Computed values

[GGA-PBEsol] 1T-chromium ditelluride in P-3m1: V/N = 24.3 Å3/atom
[HSE06+D3] kesterite-type copper zinc germanium selenide: V/N = 21.1 Å3/atom [experimental value: Cu2ZnGeSe4 (I-42m): volume = 21.73 Å³/atom (diffraction)]
[PBE0] cobalt ferrite in Imma: V/N = 10.5 Å3/atom
[MACE-MPA-0 (a learned potential that was trained on PBE), at its own relaxed structure and not DFT's] cerium monosulfide in Fm-3m: V/N = 23.1 Å3/atom [experimental value: volume = 24.11 Å³/atom (diffraction)]
[B3LYP] chalcopyrite FeAgSe2: V/N = 25.8 Å3/atom
[HSE] D023 HfAl3 in I4/mmm: V/N = 17.0 Å3/atom
[r²SCAN] Sr2CdGe2OS6 in P-421m: V/N = 24.3 Å3/atom
[r²SCAN] Ga4Bi2O9 in Pbam: V/N = 13.1 Å3/atom [experimental value: volume = 11.97 Å³/atom (293 K, diffraction)]